Within r²SCAN, the 193Ir Mössbauer parameters of Ti3TaIr12 (space group #123) is found to have a mean isomer shift δ with respect to metallic iridium of 0.68 mm/s.

Within r2SCAN+rVV10, Fr2KPuBr6 (space group #225) is found to have a theoretical min. direct gap of 1.13 eV and a theoretical fundamental gap including spin–orbit effects of 0.87 eV.

Within r²SCAN, VMo5Rh6 (space group #71) is found to have an electric field gradient (EFG) V_zz at vanadium nuclei of 1.60 ×10²¹ V/m², a vanadium electric field gradient (EFG) asymmetry parameter of 0.09, a V quadrupolar coupling magnitude of 2.01 MHz and a max. NQR freq. (V) of 0.430 MHz.

Within r2SCAN+rVV10, InGaBr4 (space group #13) is found to have an electron effective mass m_e* at 3° from the (001) normal of 0.50 mₑ, an effective electron mass in the b direction of 0.80 mₑ and an effective mass of electrons at an angle of 3° to the crystallographic a axis of 0.91 mₑ.

CsAuTe3 (space group C2/c) was studied in r2SCAN+rVV10, where its energy separation between the two highest valence bands equals 0.28 eV.

Remeika phase La3Ir4Sn13 was studied in r²SCAN, where its Fermi-level DOS projected onto La 5d orbitals (per eV per La atom) equals 0.37, its Fermi-level DOS projected onto La 4f orbitals (per eV per La atom) equals 0.099, its Fermi-level DOS projected onto Ir 5d orbitals (per eV per Ir atom) equals 0.20, its Fermi-level DOS projected onto Sn 5s orbitals (per eV per Sn atom) equals 0.045 and its Fermi-level DOS projected onto Sn 5p orbitals (per eV per Sn atom) equals 0.29.

EuAl2As2O7 (space group #155) was studied in r2SCAN with spin–orbit coupling, where its spin magnetization μ₀M equals 0.45 T.

Fr2TlNbO4 (space group #82) was studied in r²SCAN, where its formation energy equals -2.07 eV atom⁻¹.

LaZrZn4 (space group #191) was studied in r²SCAN (remark: metallic, and in good metals electrons carry most of the heat), where its Pugh ratio (K/G) equals 1.64, its longitudinal acoustic velocity equals 4.68 km s⁻¹, its v_t equals 2.71 km s⁻¹, its average speed of sound equals 3.01 km s⁻¹, its Debye temperature equals 329 K and its minimum lattice thermal conductivity κ_min equals 0.76 W/m-K.

Within r²SCAN, CsMnIO6 (space group #149) is found to have a largest local spin moment inside an integration sphere of 2.49 μ_B.

HfPt6In (space group P4/mmm) was studied in r²SCAN, where its volume per atom equals 16.1 Å³ per atom.

Within r2SCAN+U+rVV10, Mn3Sn5Br16 (space group #8) is found to have a Mn–Br nearest-neighbor distance of 2.69 angstrom and a Sn–Br nearest-neighbor distance of 2.87 angstrom.

Within r2SCAN+U, RbCr(SO4)2 (space group P-3) is found to have a basal-plane hole effective mass of 11 mₑ and a m*_h,∥c of 24 mₑ.

AcFePtO6 (space group #149) was studied in r2SCAN with spin–orbit coupling, where its MAE/V equals 1.94 MJ/m³ and its magnetic anisotropy energy (MAE) equals 1.5 meV per magnetic atom.

β-NaAlO2 was studied in HSE, where its theoretical min. direct gap equals 5.74 eV and its theoretical fundamental gap including spin–orbit effects equals 5.68 eV.

C12H20N2NiO12 (space group #2) was studied in r2SCAN+U+rVV10, where its avg. Bader vol. (N) equals 13.6 Å^3, its avg. Bader vol. (H) equals 2.8 Å^3, its avg. Bader vol. (Ni) equals 8.8 Å^3, its avg. Bader vol. (C) equals 8.3 Å^3 and its avg. Bader vol. (O) equals 16.5 Å^3.

Within r²SCAN, LiNbOsGe (space group F-43m) is found to have a mean Bader effective charge Q_B of Li of 0.84 e, a mean Bader effective charge Q_B of Nb of 1.08 e, a mean Bader effective charge Q_B of Os of -1.56 e and a mean Bader effective charge Q_B of Ge of -0.36 e.

Zr2Cu2Si2AsP (space group #99) was studied in r²SCAN, where its reflectivity for light of wavelength 450 nm equals 44 %, its reflectivity for light of wavelength 550 nm equals 48 %, its reflectivity for light of wavelength 633 nm equals 49 % and its reflectivity for light of wavelength 650 nm equals 49 %.

Within r²SCAN, Y4Ir2In5 (space group #10) is found to have an Y–Ir nearest-neighbor distance of 2.78 angstrom, an Ir–In nearest-neighbor distance of 2.86 angstrom and a nearest-neighbour spacing d(In–In) of 2.97 angstrom.

Within HSE, NaNb10O18 (space group #14) is found to have a magnitude of the largest Nb magnetic moment within atomic spheres of 0.19 μ_B.

Within HSE, Sn2(SO4)3 (space group #148) is found to have a theoretical band-gap energy of 4.65 eV.

Experiment gives C18H14F4I2N2S2 (P-1) a volume of 13.04 Å³/atom (180 K, diffraction). Within r2SCAN+rVV10, C18H14F4I2N2S2 (space group #2) is found to have a volume per atom of 12.4 Å³ per atom.

Within r2SCAN+rVV10, C18H18N4O4 (space group #2) is found to have a theoretical min. direct gap of 2.43 eV.

Within r²SCAN, YOsH5 (space group #63) is found to have a m*_h,∥c of 0.53 mₑ, an effective mass of holes in the a direction of 4.6 mₑ and an effective hole mass parallel to b of 18 mₑ.